Calculated properties

At the M06-SX level, the V-Ru-Zn compound VRu₂Zn [No. 123] (at a pressure of 16 GPa) shows a calculated band gap of 0.0 eV.

According to PBEsol, the V-W compound V₂W₃ [No. 166] has a calculated band gap of 0.0 eV.

According to HSE06, O3 Te1 [No. 52] has a calculated band gap of 3.3 eV. Measurements on O3 Te1 (VF3-type rhombohedral (phase I, beta-O3 Te1), R-3c) find a band gap of 3.25 eV (powder).

At the HISS level, silver indium gallium oxide (Ag₂InGaO₄) [No. 187] shows a calculated band gap of 2.6 eV.